First-principles data

- Ta3NbV4O20 (Pm): r2SCAN formation energy -2.81 eV/atom
- Mg₁₆Cr₇AsN₂₄ (Pm): HSE06 calculated band gap 1.82 eV
- K3Au3Sb2 (R-3m), neutral Au vacancy, Au-rich: r2SCAN formation energy 1.14 eV
- AlSb (F-43m): r2SCAN+rVV10 density 4.23 g/cm³, energy above competing phases -238 meV/atom, cohesive energy 3.51 eV/atom; vs experimental value: density 4.26 g/cm³ (300 K), cohesive energy 3.3 eV per atom (zincblende)
- Ba7SnTa16O48 (P-31m): r2SCANh net magnetic moment 0.00 μB/atom
- BaNd₂CoO₅ (Immm): r2SCAN+U (remark: 4f moments left out) largest atomic moment 2.47 μB, magnetisation 0.00 T, lead of parallel spins over the best other order -51 meV per magnetic atom; vs experimental value: ordered moment 3.08 μB (for Co, 1.5 K, neutron powder diffraction)
- AsPO4 (Pnma): r2SCAN+rVV10 net magnetic moment 0.00 μB/atom
- Pd₄AuCd₃(0 0 1) surface (Pmmm): RPA, on RPBE's structures adsorption energy of H in the RPA 0.02 eV, adsorption energy of CO in the RPA -0.93 eV, adsorption energy of H less that of CO in the RPA 0.95 eV
- FeB-type TiSi (Pnma), (210) surface: BEEF-vdW, on RPBE's structures adsorption energy of OH by BEEF-vdW -0.84 eV, adsorption energy of Cl by BEEF-vdW -1.35 eV, adsorption energy of Cl less that of OH by BEEF-vdW -0.51 eV
- La₄AgTe₃ (P2/c): r2SCAN+rVV10 shear modulus 23 GPa, Young's modulus 61 GPa
- Na₂Sn₂Se₃(0 1 1) surface (P2₁/c): r2SCAN+rVV10 surface energy 0.38 J/m2
- β-niobium subcarbide: r2SCAN elongation of the equilibrium shape 1.03, flatness of the equilibrium shape 1, share of the equilibrium shape on its main form of face 40 %, mean surface energy of the equilibrium shape 2.85 J/m², formation energy of a 5 nm particle -0.257 eV per atom, sphericity of the equilibrium shape 0.95
- TaRu₃ (Pm-3m): r2SCAN shear modulus 137 GPa, Young's modulus 358 GPa
- Ni₃AlO₆ (P-3m1): r2SCAN volume 9.8 Å³/atom
- RuIr8As23 (Pm): r2SCAN largest atomic moment 0.79 μB, magnetisation 0.00 T, lead of parallel spins over the best other order -2 meV per magnetic atom
- Sc₇Ru₂Te₂ (Imm2): r2SCAN density 5.30 g/cm³, energy above competing phases 21 meV/atom, cohesive energy 4.87 eV/atom, states at Fermi level 0.57 per eV per atom
- ellisite (Tl₃AsS₃): HSE06 calculated least direct gap 1.74 eV, calculated band gap with spin-orbit coupling 1.67 eV
- CaFe₂P₂ (I4/mmm), NM calculation: r2SCAN+rVV10 volume 14.2 Å³/atom; vs experimental value: CaFe2P2 (I4/mmm): volume 14.84 Å³/atom (diffraction)
- Ag₂ZnGeTe₃Se (Cm): HSE06 complexity factor of the holes in HSE06 1.0, hole mass in HSE06, in the lightest direction 0.14 mₑ, hole mass in HSE06, in the heaviest direction 1.99 mₑ, least vertical distance from the holes' band to the next, near its edge, in HSE06 0.18 eV, assured complexity factor of the holes in HSE06 1.0, assured density-of-states mass of the holes in HSE06 0.31 mₑ
- Hf₂Al₄C₅ (R-3m), Br at an interstitial site (Brᵢ): r2SCAN change of the cell's net moment with one Br atom added 0.00 μB
- Be₂SeS(1 0 0) surface (P-4m2): r2SCAN+rVV10 surface energy 0.77 J/m2
- La₅RhBi₂ (Pnma), neutral Rh vacancy defect (VRh): r2SCAN+rVV10 change of the net moment by a vacancy 1.86 μB
- Ti₈C₂N (C2/m), isolated Mg solute atom: r2SCAN heat of solution of Mg 1.54 eV, heat of solution of Mg at saturation 1.54 eV, change of volume by one atom of Mg 1.8 Å³
- AgCuHgSnSe4 (I-4), (101) surface: r2SCAN surface energy 0.32 J/m2